Computed values

Formula & Space group & Case & observed & Theory & Result \\
\hline
NiCu & Pm-3m, no. 221 & - & - & DFT (LDA) & density of states at the Fermi level 1.371 states/eV per atom; mean Fermi velocity 1.966 10⁵ m/s; spin polarisation near the Fermi level -64.47 %; largest spin moment on one atom 0.177 μB; energy relative to the CuPt type structure 79.60 meV/atom \\
NiBr$_2$ & P-3m1, no. 164 & 1T-type starting structure, octahedral coordination & NiBr2 (R-3m): volume = 24.21 Å³/atom (diffraction) & DFT (LDA) & volume 21.7 Å³ per atom \\